{"formula": "TaCo₂Al₅", "sg": "I4/mmm, no. 139", "case": "at 6 GPa", "xc": "PBEsol", "V/N [Å^3/atom]": 13}
{"formula": "PtFe₆Ni₇", "sg": "P4/mmm, no. 123", "xc": "PET-OMat-S (machine-learned potential)", "bulk modulus B [GPa]": 184}
{"formula": "TaCo", "sg": "Pm-3m, no. 221", "case": "-1% biaxial strain in the (001) plane", "xc": "r2SCAN+SOC", "remark": "not the ground state", "density of states within about 0.2 eV of the Fermi energy [states/eV per atom]": 0.319, "largest on-site spin moment [μ_B]": 1.635, "largest single-atom μ_orb (magnitude) [μ_B]": 0.090}
{"formula": "D019 WCo3", "sg": "P63/mmc", "case": "-2.4% biaxial strain in the (0001) plane", "xc": "PBEsol", "magnetic moment [μB/atom]": 0.2}
{"formula": "AlHf₂NbO₈", "sg": "I-4m2, no. 119", "case": "-2.4% biaxial strain in the (001) plane, other dimensions held", "xc": "DD-RSH-CAM", "theoretical Eg^dir [eV]": 5.285, "median optical transition energy [eV]": 11.61}
{"formula": "Hf₂TlC MAX phase", "xc": "rSCAN", "density of states within about 0.2 eV of the Fermi energy [states/eV per atom]": 0.232}
{"formula": "YBa₂Ag₃O₆", "sg": "P4/mmm, no. 123", "xc": "PBEsol", "formation energy [eV/atom]": -1.7}
{"formula": "SnGe₂O₆", "sg": "P-31m, no. 162", "xc": "LDA", "formation energy [eV/atom]": -2.0}
{"formula": "CdSiSbAs", "sg": "I2₁2₁2₁, no. 24", "xc": "r2SCAN", "unit-cell edge length a [Å]": 6.071, "b lattice parameter [Å]": 6.205, "c lattice constant [Å]": 11.51, "theoretical density [g/cm^3]": 5.167, "mean distance to the closest neighbouring atom [Å]": 2.515}
{"formula": "PbSnSTe", "sg": "I-4m2, no. 119", "xc": "SG4", "V/N [Å^3/atom]": 28}
{"formula": "SrMnZnP", "sg": "P4/nmm, no. 129", "xc": "r2SCAN+rVV10", "magnetic moment [μB/atom]": 0.5}
{"formula": "InNiF₆", "sg": "R-3, no. 148", "case": "spins ferromagnetic", "xc": "LDA", "magnetic moment [μB/atom]": 0.1}
{"formula": "C₂H₃P", "sg": "Cmc2₁, no. 36", "case": "at 4.5 GPa", "xc": "PBEsol+D3(BJ)", "V/N [Å^3/atom]": 9}
{"formula": "Ti6Fe5Al", "sg": "Immm", "xc": "r2SCAN", "theoretical band gap [eV]": 0.0}
{"formula": "GeSi₇C₂", "sg": "Imm2, no. 44", "case": "at 1.5 GPa", "xc": "PBEsol", "density of states within about 0.2 eV of the Fermi energy [states/eV per atom]": 0.107}
{"formula": "VCoGe", "sg": "I4mm, no. 107", "xc": "PBEsol", "bulk modulus B [GPa]": 207}
{"formula": "BaLuCuFeO₅", "sg": "P4mm, no. 99", "xc": "PBEsol", "remark": "not the ground state", "V/N [Å^3/atom]": 12, "lab value": "volume 12.58 Å³/atom (diffraction)"}
{"formula": "Ca₂AlBiO₆", "sg": "I4/m, no. 87", "xc": "HSE06", "theoretical density [g/cm^3]": 5.832, "mean distance to the closest neighbouring atom [Å]": 2.031, "unit-cell edge length a [Å]": 5.437, "c lattice constant [Å]": 7.939, "mean distance d_avg of the 8 nearest atoms from the Ca site [Å]": 2.582}
{"formula": "Nb₁₁W", "sg": "Immm, no. 71", "case": "+1.5% uniaxial strain along [010]", "xc": "HSE06", "theoretical band gap [eV]": 0.0}
{"formula": "NaBrF₂", "sg": "R-3m, no. 166", "case": "-3.6% biaxial strain in the (0001) plane", "xc": "HSE06", "lattice strain Δd/d0 of the (0001) planes [%]": 1.988}
{"formula": "Ga₅Al₃Te₃Se₅", "sg": "P3m1, no. 156", "case": "+2.4% shear strain between [11-20] and [1-100]", "xc": "HSE06+D3(BJ)", "theoretical Eg^dir [eV]": 1.232}
{"formula": "MgMoN2", "sg": "P63/mmc", "xc": "PBEsol0", "theoretical Eg^dir [eV]": 3.178}
{"formula": "TaPt₆Pb", "sg": "P4/mmm, no. 123", "xc": "r2SCAN", "density of states within about 0.2 eV of the Fermi energy [states/eV per atom]": 0.487, "Voigt–Reuss–Hill shear modulus [GPa]": 48.06, "modulus of elasticity (Hill average) [GPa]": 133.9, "stiffness matrix element C11 [GPa]": 308.9, "stiffness matrix element C12 [GPa]": 179.0, "stiffness matrix element C13 [GPa]": 161.6}
{"formula": "hcp Ni", "sg": "P6₃/mmc, no. 194", "case": "-3% biaxial strain in the (10-10) plane", "xc": "PBEsol", "c lattice constant [Å]": 3.900, "theoretical density [g/cm^3]": 9.675, "mean distance to the closest neighbouring atom [Å]": 2.370, "minimum first-shell distance around Ni [Å]": 2.370, "d_max from Ni to its first coordination shell [Å]": 2.481, "lattice strain Δd/d0 of the (10-10) planes [%]": 3.017, "lab value": "unstrained Ni (hexagonal, P63/mmc): a = 2.5, c = 4.09 Å (condensed from nickel vapour); unstrained Ni (α): density 8.9 g/cm³ (293 K)"}
{"formula": "TiV2N", "sg": "P4/nmm", "xc": "PBEsol", "formation energy [eV/atom]": -1.0}
{"formula": "MgMn₂Hg₂Te₅", "sg": "Imm2, no. 44", "case": "on the lattice of MgCd2Hg2Te5", "xc": "r2SCAN", "me* [mₑ]": 0.07}
{"formula": "TaNb₂Mo₈", "sg": "C2/m, no. 12", "case": "+2% biaxial strain in the (001) plane", "xc": "PBEsol", "density of states within about 0.4 eV of the Fermi energy [states/eV per atom]": 0.539, "strain-induced change in total energy [meV/atom]": 13.89, "average in-plane stress (tensile positive) [GPa]": 7.029}
{"formula": "Au₂NiIn", "sg": "I4/mmm, no. 139", "xc": "HSE06", "stiffness matrix element C13 [GPa]": 134.1, "stiffness matrix element C33 [GPa]": 150.3, "stiffness matrix element C44 [GPa]": 39.19, "isotropic Poisson ratio (VRH)": 0.426, "polycrystalline longitudinal elastic wave velocity vl [km s⁻¹]": 3.425, "transverse acoustic velocity vT in polycrystalline form [km s⁻¹]": 1.232}
{"formula": "Sr2AsCl", "sg": "R-3m", "xc": "LDA", "remark": "doubtful: it includes the strain energy of another functional's geometry", "formation energy [eV/atom]": -1.8}
{"formula": "FeGaZn", "sg": "Pmmm, no. 47", "xc": "rMS-RPBEl", "magnetic moment [μB/atom]": 0.5}
{"formula": "Ga2AlN2P", "sg": "Imm2", "xc": "B1WC", "theoretical band gap [eV]": 1.1}
{"formula": "B20-type RhGe", "xc": "SevenNet-l3i5 (machine-learned potential)", "formation energy [eV/atom]": -0.5, "lab value": "RhGe (Pnma): formation enthalpy -113.8 kJ/mol (direct synthesis calorimetry)"}